Computed values

With r2SCAN+rVV10, we obtain for MnAsO$_{4}$·H$_{2}$O in C2/c, monoclinic a highest magnetic moment on any atom of 3.26 Bohr magnetons, a saturation magnetization of 0.00 T and a magnetic energy difference ΔE = E$_{other}$ − E$_{FM}$ (lowest-energy other order) of -11 meV per magnetic atom.

With GGA-PBE, we obtain for AlB$_{3}$O$_{6}$ (aluminum metaborate) in I4$_{1}$md, tetragonal a density of 0.67 g/cm3, an energy relative to competing phases of 147 meV per atom and an atomization energy per atom of 6.49 eV/atom.

Calculations on HfLu$_{2}$O$_{4}$S in Cmc2$_{1}$, orthorhombic with HSE yield a calculated direct gap E$_{g}$^dir of 4.70 eV.

Calculations on chalcopyrite GaAs$_{0.5}$P$_{0.5}$ (start: r²SCAN) with GW (G0W0@r2SCAN) yield a calculated E$_{gap}$ of 2.14 eV. As measured, GaAs0.5P0.5 (alloy, F-43m) has a band gap of 2.0 eV (300 K).

Calculations on K4Cr3O6Cl7 in P-1 with r²SCAN yield a highest magnetic moment on any atom of 2.34 Bohr magnetons, a saturation magnetization of 0.05 T and a magnetic energy difference ΔE = E$_{other}$ − E$_{FM}$ (lowest-energy other order) of 0.0 meV per magnetic atom.

With r²SCAN, we obtain for LiRhSi in Pnma a volume of 14.6 Å3/atom.

With r²SCAN, we obtain for Y2Pt3Sn3 in P63/mcm (no spin) a density of 10.23 g/cm3, an atomization energy per atom of 5.27 eV/atom and a DOS at E$_{F}$ of 0.366 per eV per atom.

With HSEsol, we obtain for ordered K$_{1.5}$Na$_{0.5}$S in Ibam, orthorhombic a calculated E$_{gap}$ of 2.93 eV.

Calculations on SnGe$_{2}$O$_{6}$ in P4$_{2}$/mnm, tetragonal with r²SCAN yield a volume of 10.2 Å3/atom.

Calculations on NiAlGe in F-43m with GGA-PBE yield a density of 5.82 g/cm3, an energy relative to competing phases of 26 meV per atom, an atomization energy per atom of 4.38 eV/atom and a DOS at E$_{F}$ of 0.35 per eV per atom.

Calculations on Na$_{2}$Ba$_{2}$B$_{10}$O$_{19}$H$_{2}$ in C2, monoclinic with r²SCAN yield a density of 3.42 g/cm3, an energy relative to competing phases of -8 meV per atom and an atomization energy per atom of 6.22 eV/atom.

Calculations on Be$_{5}$ZnN$_{4}$ in P$\bar{3}$m1, trigonal with r²SCAN yield a ΔH$_{f}$ of -0.94 eV/atom.

With r2SCAN+U, we obtain for Ru$_{2}$Cs$_{3}$Cl$_{9}$ in R3m, rhombohedral a calculated direct gap E$_{g}$^dir of 0.71 eV.

Calculations on LaAc3Te6 in R-3c with r2SCAN+rVV10 yield a density of 7.17 g/cm3, an energy relative to competing phases of 55 meV per atom and an atomization energy per atom of 4.93 eV/atom.

With r2SCAN+rVV10, we obtain for SiAs$_{2}$ (silicon diarsenide) in Fmm2, orthorhombic a volume of 21.7 Å3/atom. Experiment gives SiAs2 (Pa-3) a volume of 18.21 Å³/atom (diffraction).

Calculations on Ca$_{2}$Cs$_{3}$Br$_{4}$Cl$_{3}$ in I4/mmm, tetragonal with r²SCAN yield a net magnetic moment μ of 0.00 Bohr magnetons per atom.